| Crystal | Space group | Theory | Formation enthalpy [eV/atom] | experiment |
|---|---|---|---|---|
| Heusler Pd₂HfAl | - | vdW-DF3-opt2 | -0.83 | - |
| LuNiC2 | Amm2 | r²SCAN+rVV10 | -0.44 | - |
| orthorhombic aluminum tungstate | - | rVV10 | -2.56 | - |
| carobbiite (potassium fluoride) | - | HSE06 | -2.79 | formation enthalpy -568.6 kJ/mol (298 K) |
| cotunnite-type lead(II) bromide | Pnma | revPBE | -0.96 | formation enthalpy -278.7 kJ/mol (orthorhombic, 298 K) |
| Pd2MnSn | Fm-3m | r²SCAN+D4 | -0.55 | - |
| cubic double perovskite barium zinc tungstate | - | LAK | -2.74 | - |
| Li₂MoO₃(TeO₃) | P2₁/c | B3LYP | -1.92 | - |
| zinc-blende ZnSe | - | vdW-DF3-opt2 | -0.68 | formation enthalpy -160 kJ/mol (298 K, thermochemical tables) |
| DyCuGe | P6₃mc | optB88-vdW | -0.72 | - |
| PrLuSe₃ | Cmcm | OFR2 | -2.01 | - |
| rock-salt europium(II) sulfide | Fm3̄m | vdW-DF-cx | -2.31 | formation enthalpy -106.7 kcal/mol (298 K) |
| chalcopyrite AGSe | - | vdW-DF2 | -0.45 | formation enthalpy -239.4 kJ/mol (298 K, EMF) |
| cobalt diphosphide | P2₁/c | optB86b-vdW | -0.59 | - |
| MoSi2-type Hf₂Cu | - | revPBE+D3 | -0.12 | - |
| NaCl-type lanthanum antimonide | - | vdW-DF2 | -1.31 | formation enthalpy -261.1 kJ/mol (300 K, direct-reaction isoperibol calorimetry) |
| PdCrO₂ delafossite | - | optB86b-vdW | -1.50 | - |
| Bi2MnTe4 | R-3m | PBE | -0.18 | - |
| full-Heusler Rh₂MnSn | - | r²SCAN0 | -0.90 | - |
| cobalt triantimonide skutterudite | - | LDA | -0.25 | formation enthalpy -15 kcal/mol, or -0.163 eV/atom (298 K) |
| perovskite terbium scandate | - | LDA | -3.92 | - |
| Li₂In₂SiSe₆ | Cc | PBEsol | -0.73 | - |
| antimony trifluoride | Ama2 | BEEF-vdW | -2.45 | formation enthalpy -217.2 kcal/mol, or -2.355 eV/atom (298 K) |
| Zn2PN3 | Cmc21 | r²SCAN-L | -0.44 | - |